1. Na5AuSb2 (R-3m): DFT-PBE volumetric mass density 4.118 g/cc, mean distance to the closest neighbouring atom 3.019 angstrom, lattice constant a 5.328 angstrom, length of lattice vector c 27.33 angstrom, Na-site bond distance averaged over the first neighbor shell 3.485 angstrom
2. GaN (P63/mmc): DFT (LDA) G_VRH 94.07 GPa, E_VRH 239.9 GPa, relative energy vs. the wurtzite polymorph 249.8 meV atom⁻¹, isotropic Poisson ratio (VRH) 0.275, polycrystalline longitudinal sound velocity 6.931 km s⁻¹; vs observed: GaN (P63mc): Young's modulus 323 GPa (single crystal, 298 K), Poisson's ratio 0.183 (298 K), longitudinal speed of sound 7.8 km/s (from the single-crystal elastic constants); GaN (hexagonal, P63mc): shear modulus 121 GPa (Voigt average of measured single-crystal stiffnesses)
3. SmTe (samarium monotelluride) (P6_3/mmc), starting model isostructural with NiAs: PET-OMat-S (machine-learned potential) mean atomic volume 32 Å^3/atom
4. SnCd4SeTe4 (R3m), at the lattice parameters of SnGe4SeTe4: rev-vdW-DF2 mean distance to the closest neighbouring atom 2.994 angstrom, avg. NN distance at the Cd site (6 neighbors) 3.016 angstrom